Task: estimate the HSE06 result for tetragonal BAlN$_2$ [P$\bar{4}$m2, tetragonal].
Answer: computed band gap 4.40 eV

Q: What does r2SCAN give for AgGaTe2 [C2/m] (on the lattice of AuGaTe2)?
A: The computed band gap is 0.00 eV.
Measurements on unstrained AgGaTe2 (chalcopyrite, I-42d) find a band gap of 1.32 eV (direct).

Task: estimate the PBE result for tetragonal Fe$_4$Co$_3$Ni [P4/mmm, tetragonal] (P4/mmm-type order, 50% pairs of dissimilar atoms).
Answer: computed band gap 0.00 eV

Task: estimate the PBE+D3(BJ) result for rhombohedral antimony telluride [R$\bar{3}$m, rhombohedral] (+0.5% isotropic strain within the (0001) plane).
Answer: computed band gap 0.00 eV
When unstrained Sb2Te3 (layered quintuple-layer structure, R-3m) is measured, the band gap is 0.2 eV (scanning tunneling spectroscopy).

Q: What does LDA give for hexagonal GST [P$\bar{3}$m1, trigonal] (+3.6% shear, axes [11$\bar{2}$0] and [0001]) (remark: doubtful: the k-points may have missed a band edge, or a crossing of bands)?
A: The computed band gap is 0.24 eV.
In the lab, unstrained Ge2Sb2Te5 (hexagonal, P-3m1) shows an optical gap of 0.5 eV.

Task: estimate the rev-vdW-DF2 result for monoclinic InGaS$_3$ [C2/m, monoclinic] (+0.5% isotropic strain within the (001) plane).
Answer: computed band gap 0.50 eV
As measured, unstrained InGaS3 (P61) has a band gap of 2.73 eV (imaging spectroscopic ellipsometry).

Task: estimate the GW (G0W0@PBE) result for alpha-gallium nitride.
Answer: computed band gap 2.82 eV
When GaN (P63mc) is measured, the band gap is 3.4 eV (wurtzite, optical).

Task: estimate the rev-vdW-DF2 result for trigonal TiMoSTe$_3$ [P3m1, trigonal] (remark: doubtful: the gap is so narrow that the bands may be crossed or inverted).
Answer: computed band gap 0.08 eV